Computed values

Zn2SSe (P-4m2) by PET-OMAD-S (machine-learned potential) → volume 20.7 Å³/atom
RbBiTe2 (P63/mmc) by PET-OMat-S (machine-learned potential) → volume 40.0 Å³/atom
cubic CsPbBr3 (Pm-3m), at 1.5 GPa by revPBE+SOC → volume 41.7 Å³/atom; vs measured: CsPbBr3 (Pm-3m) at ambient pressure: volume 40.45 Å³/atom (diffraction)
CdSc2O4 (R3m) by PBEsol → volume 13.3 Å³/atom
MoReS4 (P-6m2), at 1 GPa by r2SCAN+rVV10 → volume 17.7 Å³/atom
Li2BiNbO6 (Amm2), -3% uniaxial strain along [010] by PBEsol → volume 14.9 Å³/atom
HgSbSe2 (R-3m) by r2SCAN → volume 25.9 Å³/atom
CuAuSn8 (C222) by PW91 → volume 25.9 Å³/atom
Cd3Hg3S4Se2 (Cm), -1.6% uniaxial strain along [100] by Stillinger-Weber (force field) → volume 25.7 Å³/atom
Li2Sr6SbAsO12 (R-3), -0.8% biaxial strain in the (11-20) plane by r2SCAN → volume 13.4 Å³/atom
hexagonal VB2 by WC → volume 7.7 Å³/atom; vs measured: volume 7.93 Å³/atom (295 K, diffraction)
CeCu2Ge2 (I4/mmm), +1.5% biaxial strain in the (001) plane by PET-OMat-S (machine-learned potential) → volume 17.9 Å³/atom
In2Ga3AlN6 (Cm), +3% biaxial strain in the (001) plane by GFN1-xTB (tight binding) → volume 14.6 Å³/atom
CoPt3GeSi3 (Pm), +1.5% uniaxial strain along [100] by PBE → volume 14.8 Å³/atom
SiGe7 (P-43m), +1% biaxial strain in the (110) plane by MACE-MPA-0 (machine-learned potential) → volume 23.2 Å³/atom
V3Al2N (P4132), +2% biaxial strain in the (001) plane by r2SCAN → volume 12.3 Å³/atom